{"compound": "ordered In0.75Ga0.25S", "space_group": "I-42m", "method": "LDA", "volume [Å³ per atom]": 22.5}
{"compound": "Ta2W2Mo", "space_group": "Fmm2", "method": "PBEsol", "volume [Å³ per atom]": 16.3}
{"compound": "Fe2CoPt3Ni2", "space_group": "Pmm2", "method": "MACE-MPA-0 (machine-learned potential)", "volume [Å³ per atom]": 13.2}
{"compound": "Fe4Ni", "space_group": "Fmmm", "system": "-0.5% isotropic strain within the (001) plane", "method": "EAM (force field)", "volume [Å³ per atom]": 11.4}
{"compound": "TiMo", "space_group": "Cmmm", "system": "under 4 GPa", "method": "PET-OMat-S (machine-learned potential)", "volume [Å³ per atom]": 15.6}
{"compound": "NaLi2Bi3S6", "space_group": "C2/m", "system": "+3% isotropic strain within the (010) plane", "method": "r2SCAN", "volume [Å³ per atom]": 23.4}
{"compound": "In2Ga2SeTe3", "space_group": "Fmm2", "system": "under 4.5 GPa", "method": "MACE-MPA-0 (machine-learned potential)", "volume [Å³ per atom]": 26.6}
{"compound": "TiVO4", "space_group": "Pc", "system": "+1.5% [001] uniaxial strain", "method": "PBE", "volume [Å³ per atom]": 10.5}
{"compound": "AuNi2", "space_group": "I4/mmm", "system": "ferromagnetic order", "method": "PBEsol", "volume [Å³ per atom]": 12.6}
{"compound": "Ti4Co7Ge6", "space_group": "Im-3m", "system": "at 4.5 GPa", "method": "r2SCAN", "volume [Å³ per atom]": 12.6}
{"compound": "TaSi4C5", "space_group": "P3m1", "system": "+1.5% isotropic strain within the (0001) plane", "method": "GFN1-xTB (tight binding)", "volume [Å³ per atom]": 12.1}
{"compound": "ZrTa2Si6", "space_group": "C222", "system": "-1.6% isotropic strain within the (010) plane", "method": "SevenNet-l3i5 (machine-learned potential)", "volume [Å³ per atom]": 15.0}
{"compound": "Nb", "space_group": "Fm-3m", "experiment": "Nb (Im-3m): volume = 18.07 Å³/atom (diffraction)", "method": "SCAN", "volume [Å³ per atom]": 18.8}
{"compound": "ordered CdTe0.75Se0.25", "space_group": "P-43m", "method": "PBE+D3(BJ)", "volume [Å³ per atom]": 33.5}
{"compound": "HCdOCl", "space_group": "P63mc", "experiment": "volume = 14.87 Å³/atom (diffraction)", "method": "PET-OMat-S (machine-learned potential)", "volume [Å³ per atom]": 16.0}
{"compound": "ScGe2TaO6", "space_group": "Fm-3m", "system": "under 3 GPa", "method": "TPSS", "volume [Å³ per atom]": 12.7}
{"compound": "orthorhombic Mo2C", "method": "PBE", "volume [Å³ per atom]": 12.6}
{"compound": "TiCoPd3Si10", "space_group": "R3m", "method": "PBE", "volume [Å³ per atom]": 15.6}
{"compound": "BiInSTe2", "space_group": "R3m", "method": "r²SCAN+D3(BJ)", "volume [Å³ per atom]": 29.7}
{"compound": "TaCr2MoCN3", "space_group": "P3m1", "method": "SevenNet-l3i5 (machine-learned potential)", "volume [Å³ per atom]": 9.8}
{"compound": "TiSeTe", "space_group": "P-3m1", "system": "+2% isotropic strain within the (0001) plane", "method": "LDA", "volume [Å³ per atom]": 23.9}
{"compound": "In8WSSe6", "space_group": "P3m1", "system": "under 0.5 GPa", "method": "rVV10", "volume [Å³ per atom]": 29.0}
{"compound": "rock-salt ScN", "space_group": "Fm-3m", "experiment": "volume = 10.94 Å³/atom (diffraction)", "method": "PBEsol", "volume [Å³ per atom]": 11.1}
{"compound": "Ba3Pb3V4S16", "space_group": "C2/m", "method": "PET-OMat-S (machine-learned potential)", "volume [Å³ per atom]": 27.3}